Simulation summary

monoclinic InGaO3 (#8), [010] axis strained uniaxially by -0.75% by PBEsol -> V/N 12.0 Å³ per atom [measured: unstrained InGaO3 (P63/mmc): volume 11.42 Å³/atom (diffraction)]
CaIn2Si2 (P4mm), +1% biaxial strain in the (001) plane by PBEsol -> V/N 27.4 Å³ per atom
SrHg (Pm-3m) by MACE-MPA-0 (machine-learned potential) -> V/N 32.8 Å³ per atom [measured: volume 30.16 Å³/atom (diffraction)]
monoclinic PbGe2SiO8 (#5), lattice fixed to that of SnGe2SiO8 by PBE -> electron band mass 0.70 m_e